Calculated properties

- Mg4CuGa in I422, -1.5% biaxial strain in the (100) plane: DFT-LDA mean atomic volume 17.8 A^3/atom
- PbSi₅C₆ in C222, no. 21: GFN1-xTB (tight binding) mean atomic volume 12.0 A^3/atom
- GaInCu₂Se₂O₂ in Fmm2, no. 42: hybrid DFT (HSE06) mean atomic volume 17.5 A^3/atom
- 2H-NbS₂: HSE06+D3(BJ) mean atomic volume 17.7 A^3/atom
- ε-TaN in P-62m, no. 189, at p = 2 GPa: DFT (r2SCAN) mean atomic volume 11.3 A^3/atom; vs lab value: TaN (P-62m) at ambient pressure: volume 11.34 Å³/atom (diffraction)
- ScPtAu in I4mm: DFT (PBEsol) mean atomic volume 17.2 A^3/atom
- GaInTe₃ in Cmc2₁, no. 36, +3% [100] uniaxial strain: HSE06+D3(BJ) mean atomic volume 30.5 A^3/atom
- ZrNiAl-type RuHfP: DFT (r2SCAN) mean atomic volume 14.9 A^3/atom
- ZnPbCd₂Se₄ in I-42m, no. 121: WC mean atomic volume 29.2 A^3/atom
- monoclinic SiAs in C2/m, at 3 GPa: SCAN+rVV10 mean atomic volume 20.9 A^3/atom
- TiZr₂C₃ in Immm, no. 71: PET-MAD-S 1.6 (machine-learned potential) mean atomic volume 12.2 A^3/atom
- AgLaSi in I4₁md, no. 109, (001) biaxial strain, ε = +2.4%: DFT-LDA mean atomic volume 23.2 A^3/atom
- Ti3Mo in Imma: DFT (r2SCAN) mean atomic volume 16.5 A^3/atom
- In₂ZnS₂Se₂ in P1, no. 1, at p = 6 GPa: PBEsol+D3 mean atomic volume 21.6 A^3/atom
- LaPdCuZn in R3m: DFT (PBEsol) mean atomic volume 19.4 A^3/atom
- Pb₂SeTe in Pmm2, no. 25: GFN1-xTB (tight binding) mean atomic volume 29.0 A^3/atom
- CaMgBiCl in R-3m: HSE06+D3 mean atomic volume 27.8 A^3/atom
- Al₃InN₂As₂ in P3m1, no. 156: DFT (PBEsol) mean atomic volume 17.4 A^3/atom
- Zn₄CsP₃ in P4/mmm, no. 123: WC mean atomic volume 20.7 A^3/atom; vs lab value: volume 21.56 Å³/atom (200 K, diffraction)
- AlGaS₂Se in Cm, no. 8, (100) biaxial strain, ε = +0.5%: SG4 mean atomic volume 22.5 A^3/atom
- Ca2Cu4SeS3 in Cm: PET-MAD-S 1.6 (machine-learned potential) mean atomic volume 17.8 A^3/atom
- MoHfN in P4/nmm, no. 129: hybrid DFT (HSE06) mean atomic volume 13.0 A^3/atom
- TaPt in Pmma, +2% uniaxial strain along [001]: MACE-MPA-0 (machine-learned potential) mean atomic volume 16.6 A^3/atom
- TaAuO₃ in R-3c, no. 167: N12 mean atomic volume 12.0 A^3/atom
- ScRbK₂I₆ in R3, no. 146: r2SCAN0 mean atomic volume 47.0 A^3/atom
- GaInSc₂N₄ in R3m, no. 160, +2.4% [0001] uniaxial strain: SCAN+rVV10 mean atomic volume 11.3 A^3/atom
- Hg2CuTi-type CoTi₂Ge: DFT (PBEsol) mean atomic volume 13.7 A^3/atom
- TlRb₂I₃ in Immm, no. 71, (001) biaxial strain, ε = +0.75%: DFT (r2SCAN) mean atomic volume 48.7 A^3/atom
- CaLiBi in I4/mmm: WC mean atomic volume 27.3 A^3/atom
- TlLiS₂ in P-4m2, no. 115: PET-MAD-S 1.6+D3(BJ) (machine-learned potential) mean atomic volume 23.1 A^3/atom
- Ag₅Sr in F-43m, no. 216: PBEsol+D3(BJ) mean atomic volume 19.0 A^3/atom; vs lab value: Ag5Sr (P6/mmm): volume 21.29 Å³/atom (diffraction)
- Ir₃Ge in I4/mcm, no. 140: SevenNet-0 (machine-learned potential) mean atomic volume 14.5 A^3/atom